{"formula": "Ta₂O₅", "sg": "C2/m", "xc": "PBE", "calculated minimum direct band gap [eV]": 3.327, "observed": "Ta2O5 (Amm2): band gap 4.0 eV (powder, diffuse reflectance)"}
{"formula": "Mg2AsI", "sg": "P3m1", "case": "-1.5% biaxial strain in the (10-10) plane", "xc": "r²SCAN0", "calculated minimum direct band gap [eV]": 3.598}
{"formula": "PbSnO₂", "sg": "P4/nmm", "xc": "LDA", "calculated minimum direct band gap [eV]": 1.675}
{"formula": "Cd5SSe4", "sg": "R3m", "case": "+2% biaxial strain in the (001) plane", "xc": "rSCAN", "calculated minimum direct band gap [eV]": 0.933}
{"formula": "MoSeTe", "sg": "P6̄m2", "case": "+2% biaxial strain parallel to (0001)", "xc": "PBE0@PBE", "calculated minimum direct band gap [eV]": 1.675}
{"formula": "GaInAs₂", "sg": "P3m1", "case": "lattice fixed to that of GaInP₂", "xc": "PBE0", "calculated minimum direct band gap [eV]": 1.802, "observed": "Ga0.5In0.5As (alloy, F-43m): band gap 0.72 eV (polycrystal, 300 K, direct, n = 5e16 to 2.5e18 cm-3, photoconductivity)"}
{"formula": "LiBiTi₂O₆", "sg": "R3", "case": "-1% biaxial strain parallel to (0001)", "xc": "PBEsol", "calculated minimum direct band gap [eV]": 2.870}
{"formula": "zinc-blende AlP", "sg": "F4̄3m", "xc": "HSE06", "calculated minimum direct band gap [eV]": 4.216, "observed": "smallest direct gap 3.6 eV (cubic, 4.2 K, at Γ point)"}